| Crystal | Space group | Case | experiment | Theory | Result |
|---|---|---|---|---|---|
| monoclinic Sc-Ru-Ag compound Sc8RuAg2 | C2/m, No. 12 | (401) facet | - | r²SCAN | γ_surf 1.28 J m-2 |
| TiNi3Al2 | P-3m1 | - | - | r²SCAN | atomic volume 12.3 Å³/atom |
| gamma′-NiFe3N | - | - | saturation moment per atom 1.43 μB (powder) | r²SCAN | site magnetic moment (max.) 2.57 μ_B; saturation magnetisation μ_0M_s 1.94 T; absolute DOS spin polarization at EF 72 %; E(lowest non-FM order) − E(FM) 102 meV per magnetic atom |
| RePd | P4/mmm | (101) surface | - | r²SCAN | vacuum work function 5.28 eV |
| YAlO3 | Pnma | - | - | r²SCAN | largest principal value of the lattice thermal conductivity tensor at 300 K calculated with the r²SCAN functional 12.25 W/mK |
| orthorhombic TiGdO3 | - | - | - | r2SCAN+U | atomic volume 11.9 Å³/atom |
| SrRu2Zn2B | P4/mmm | - | - | r²SCAN | formation energy per atom -0.25 eV atom⁻¹ |
| ScNi | Pm-3m | (211) surface, no spin | - | GGA-PBEsol | γ_surf 1.65 J m-2 |
| orthorhombic SiTe (silicon monotelluride) | Cmc21, No. 36 | - | - | r2SCAN+rVV10 | bulk modulus B 29 GPa |
| monoclinic ordered ZnGeAs0.5P1.5 | C2, No. 5 | temperature: 600, carriers: electrons, doping: 19 | - | r²SCAN | polar optical phonon scattering rate of electrons in the pure crystal at 600 K 19.6 per ps; CBM deformation potential E_def 3.7 eV; ε∞ (AMSET input) 11.2; static relative permittivity supplied to AMSET 12.8; effective POP energy 42 meV; longitudinal elastic stiffness given to AMSET 150 GPa |
| orthorhombic calcium tantalum nitride (CaTa2N4) | Ama2, No. 40 | - | - | r2SCANh | calculated VBM–CBM gap 2.02 eV |
| rhombohedral copper(I) ferrite | - | double counting: following, bands: pbesol, kelvin: 600 | - | PBEsol+DMFT at 600 K | relative DMFT spectral weight of the magnetic ions at the poorer gap edge (taken as 0 for no gap or a gap set by a wide band) 5 % |
| orthorhombic sodium copper selenide (NaCuSe2) | Pnnm, No. 58 | temperature: 600, bands: hse06, carriers: holes, doping: 19 | - | phonons at Γ and the response to a field (r2SCAN+rVV10) | static relative permittivity supplied to AMSET 13.8; effective POP energy 25 meV |
| tetragonal scandium tantalum carbide (ScTa4C5) | I4/m, No. 87 | - | - | r²SCAN | magnetic moment per atom 0.00 Bohr magnetons per atom |
| orthorhombic titanium osmium boride (Ti3OsB4) | Amm2, No. 38 | - | - | r²SCAN | formation energy per atom -0.81 eV atom⁻¹ |
| rhombohedral Ga4HgAs4Se | R3m, No. 160 | - | - | r2SCAN+rVV10 | calculated density 6.05 g/cc; energy relative to the most stable decomposition products 17 meV per atom; E_coh per atom 3.18 eV atom⁻¹ |
| rock-salt YAs | Fm-3m | temperature: 300, grain: 20 | - | r²SCAN | Γ_4ph/Γ_total of heat-carrying phonons at 300 K (r2SCAN, BTE) 19.7 %; r2SCAN BTE mean free path Λ50 at 50% thermal conductivity accumulation at 300 K 69.4 nm |
| MnP-type zirconium monotelluride | Pnma, No. 62 | - | - | r²SCAN | shear modulus μ 49 GPa; Young's modulus E 125 GPa |
| Zr4Zn2O | C2/m | - | - | r²SCAN | calculated density 6.92 g/cc; energy relative to the most stable decomposition products 26 meV per atom; E_coh per atom 5.09 eV atom⁻¹; electronic DOS g(EF) 0.87 per eV per atom |
| trigonal lanthanum nitride (La6N5) | P-3m1, No. 164 | spin-orbit: if heavy | - | r²SCAN | r2SCAN square-wire resistivity ρ (w = 8 nm, T = 300 K, any SOC correction included) 100.3 micro-ohm cm |
| orthorhombic MgTeO3 (magnesium tellurite) | Pbca, No. 61 | - | - | r2SCAN with the gap of HSE06, with independent particles | extinction coefficient k of the film at 248 nm 0.04; 248 nm refractive index (RI) of the film 2.43 |
| ilmenite-type MgGeO3 | R-3 | temperature: 300 | - | r²SCAN | c-axis lattice thermal conductivity at 300 K from the Boltzmann transport equation with r2SCAN 14.66 W/mK |
| cubic SrMnO3 (strontium manganese trioxide) | Pm-3m, No. 221 | - | - | r2SCAN+U | shear modulus μ 129 GPa; Young's modulus E 314 GPa |
| orthorhombic GaMg2PN4 | Pmn21, No. 31 | - | - | AMSET without the carriers' screening of phonons (r2SCAN's bands fitted to HSE06's, with spin-orbit coupling) | electron mobility at 600 K (AMSET) 55 cm²/Vs; peak n-type thermoelectric power factor S²σ at 600 K from AMSET 2.8 μW/(cm K²); AMSET thermopower at n = 10¹⁹ cm⁻³ and T = 600 K -213 uV/K; maximum n-type thermoelectric figure of merit at 600 K for an assumed κL 0.15; second-best-axis μn at 600 K computed with AMSET 50 cm²/Vs; polar optical phonon scattering rate of electrons in the pure crystal at 600 K 80.0 per ps |
| Nd2Zn15Ge2 | R-3m | - | - | r²SCAN | defect-free London length λL calculated with r2SCAN, including the spin-orbit correction if any 56 nm; clean-limit coherence length (r2SCAN, with any SOC correction) 2563 nm; λep⟨(ħω)²⟩ in r²SCAN, including any correction for spin–orbit coupling 82 meV²; ωln 12.1 meV |
| Zr4InC2 | Cmcm | (023) surface | - | r²SCAN | vacuum work function 3.57 eV |
| tetragonal Zr-Rh-Ga compound Zr4RhGa | I422, No. 97 | - | - | r²SCAN | calculated density 7.47 g/cc; energy relative to the most stable decomposition products 12 meV per atom; E_coh per atom 5.72 eV atom⁻¹; electronic DOS g(EF) 0.69 per eV per atom |
| orthorhombic SrTiO3 (strontium titanium trioxide) | Amm2, No. 38 | - | - | r²SCAN | calculated Kane energy parameter of the lowest vertical band-to-band transition 1.08 eV |
| monoclinic AgGeSiP3 | Cm, No. 8 | - | - | r2SCANh | calculated Eg^dir 0.48 eV; calculated SOC-corrected band gap 0.38 eV; calculated density 4.17 g/cc; energy relative to the most stable decomposition products 23 meV per atom |
| tetragonal Mn-Ni compound MnNi4 | I4/m, No. 87 | - | - | r2SCAN+DMFT at 600 K with a fixed double counting, paramagnetic, with an assumed rate for phonons | DMFT resistivity at 600 K 61 micro-ohm cm; Seebeck coefficient S at T = 600 K from dynamical mean-field theory 4.9 uV/K |
| tetragonal lanthanum palladium aluminum germanide (La2PdAl4Ge2) | I4/mmm, No. 139 | - | - | r²SCAN | calculated density 5.60 g/cc; energy relative to the most stable decomposition products 37 meV per atom; E_coh per atom 4.52 eV atom⁻¹; electronic DOS g(EF) 0.46 per eV per atom |
| rhombohedral zinc indium tin oxide (ZnIn2SnO6) | R3, No. 146 | - | - | Boltzmann equation in r2SCAN | ratio of coherence conductivity κc to total lattice thermal conductivity κL at 300 K (BTE with the r2SCAN functional) 4.30 %; lattice thermal conductivity anisotropy κ_max/κ_min at 300 K (r2SCAN) 1.05; lowest directional κL at 300 K (r2SCAN) 6.75 W/mK; mean fractional phonon linewidth ⟨Γ/ω⟩ at T = 300 K from r²SCAN 2.1 %; mean κ_lat at T = 300 K obtained by solving the phonon Boltzmann equation with r2SCAN force constants 6.96 W/mK |